First-principles data

Hf2V5Ni3 (space group P2_1/m) | r²SCAN | V/N: 14.1 Å^3/atom
ScSiBi4 (space group C2/m) | r2SCAN+rVV10 | V/N: 30.0 Å^3/atom
V5As2Se4 (space group Pnnm) | r2SCAN+rVV10 | V/N: 17.9 Å^3/atom
Cu2Sb-type manganese aluminum germanide | r²SCAN | V/N: 14.9 Å^3/atom [experiment: volume = 15.15 Å³/atom (diffraction)]
InTaN (space group Pmm2) | r²SCAN | V/N: 15.7 Å^3/atom
CdInSbTe (space group R3m) | r2SCAN+rVV10 | V/N: 35.1 Å^3/atom
TiAu6 (space group P2_1/m) | r²SCAN | V/N: 17.2 Å^3/atom
BaMnSc2S5 (space group Pnnm) | r²SCAN | V/N: 22.4 Å^3/atom
KCu2Cl4F (space group P2_1/c) | r²SCAN | V/N: 24.0 Å^3/atom
Ti2Zn3Sn (space group I4/mmm) | r²SCAN | V/N: 16.1 Å^3/atom
YCo3Ti2N4 (space group C2/m) | r²SCAN | V/N: 11.2 Å^3/atom
YMn4Fe8 (space group Fmm2) | r²SCAN | V/N: 13.8 Å^3/atom